At the PET-OMAD-S (machine-learned potential) level, MgZnO2 (#160) (-0.75% biaxial strain parallel to (10-10)) (remark: without LO-TO splitting) shows a highest-frequency Γ mode without LO–TO splitting of 541 cm⁻¹. At the SevenNet-0 (machine-learned potential) level, MgCd2Zn5Te8 (#156) (remark: without LO-TO splitting) shows a highest-frequency Γ mode without LO–TO splitting of 262 cm⁻¹. According to DFT-PBE, AgInPCl (P3m1) (remark: without LO-TO splitting) has a highest-frequency Γ mode without LO–TO splitting of 318 cm⁻¹. At the rVV10 level, GeSb2Se2Te2 (#160) (remark: without LO-TO splitting) shows a highest-frequency Γ mode without LO–TO splitting of 185 cm⁻¹. At the PET-OMat-S (machine-learned potential) level, Ag3Zn (#221) (in the unit cell of Pt3Zn) (remark: without LO-TO splitting) shows a highest-frequency Γ mode without LO–TO splitting of 215 cm⁻¹. According to MACE-MPA-0 (machine-learned potential), Cd3MgZn2O6 (P31m) (remark: without LO-TO splitting) has a highest-frequency Γ mode without LO–TO splitting of 523 cm⁻¹. At the SevenNet-0 (machine-learned potential) level, double perovskite barium iron molybdate (remark: without LO-TO splitting) shows a highest-frequency Γ mode without LO–TO splitting of 745 cm⁻¹. At the SevenNet-0 (machine-learned potential) level, L10 FePt (P4/mmm) (+1.6% biaxial strain in the (001) plane) (remark: without LO-TO splitting) shows a highest-frequency Γ mode without LO–TO splitting of 146 cm⁻¹. At the DFT (r2SCAN) level, ZnO (P42/mnm) (+2% biaxial strain in the (001) plane) (remark: without LO-TO splitting) shows a highest-frequency Γ mode without LO–TO splitting of 589 cm⁻¹. Measurements on unstrained ZnO (P63mc) find a highest zone-centre phonon of 551.7 cm⁻¹ (single crystal, 10 K, inelastic neutron scattering). According to DFT (r2SCAN), Hf3Sn3N8 (#174) (remark: without LO-TO splitting) has a highest-frequency Γ mode without LO–TO splitting of 805 cm⁻¹. According to DFT-PBEsol, HfZrC2 (#166) (-2% biaxial strain parallel to (0001)) (remark: without LO-TO splitting) has a highest-frequency Γ mode without LO–TO splitting of 701 cm⁻¹. At the r2SCAN+rVV10 level, SnPtS2Se2 (#10) (remark: without LO-TO splitting) shows a highest-frequency Γ mode without LO–TO splitting of 312 cm⁻¹. According to PET-OMAD-S (machine-learned potential), CdHg3Se2Te2 (#6) (remark: without LO-TO splitting) has a highest-frequency Γ mode without LO–TO splitting of 161 cm⁻¹. According to DFT (r2SCAN), SiGe7 (#156) (uniaxial strain ε = -4.5% along [0001]) (remark: without LO-TO splitting) has a highest-frequency Γ mode without LO–TO splitting of 426 cm⁻¹. According to DFT (r2SCAN), KMgSb (#129) (remark: without LO-TO splitting) has a highest-frequency Γ mode without LO–TO splitting of 269 cm⁻¹. At the PBE+D3(BJ) level, Mg3Ag2S4 (#215) (remark: without LO-TO splitting) shows a highest-frequency Γ mode without LO–TO splitting of 342 cm⁻¹. At the DFT (r2SCAN) level, LiScS2 (#166) (remark: without LO-TO splitting) shows a highest-frequency Γ mode without LO–TO splitting of 372 cm⁻¹. At the DFT-PBEsol level, titanium nitride fluoride (TiNF) (#216) (in the unit cell of HfNF) (remark: without LO-TO splitting) shows a highest-frequency Γ mode without LO–TO splitting of 413 cm⁻¹. At the MACE-MPA-0+D3(BJ) (machine-learned potential) level, BiSb5Se6 (#156) (remark: without LO-TO splitting) shows a highest-frequency Γ mode without LO–TO splitting of 193 cm⁻¹. At the DFT-PBEsol level, TiSnO4 (Cmmm) (remark: without LO-TO splitting) shows a highest-frequency Γ mode without LO–TO splitting of 761 cm⁻¹. At the DFT-PBE level, RuNiGe2 (#123) (-1.5% biaxial strain parallel to (001)) (remark: without LO-TO splitting) shows a highest-frequency Γ mode without LO–TO splitting of 243 cm⁻¹. According to DFT-PBEsol, SnGeSiN4 (#8) (remark: without LO-TO splitting) has a highest-frequency Γ mode without LO–TO splitting of 822 cm⁻¹. At the DFT-PBEsol level, Hg2STe (#156) (in the unit cell of Cd2STe) (remark: without LO-TO splitting) shows a highest-frequency Γ mode without LO–TO splitting of 245 cm⁻¹. According to PET-OMat-S (machine-learned potential), fluorite-type Al2Cu (+1.5% biaxial strain parallel to (001)) (remark: without LO-TO splitting) has a highest-frequency Γ mode without LO–TO splitting of 290 cm⁻¹.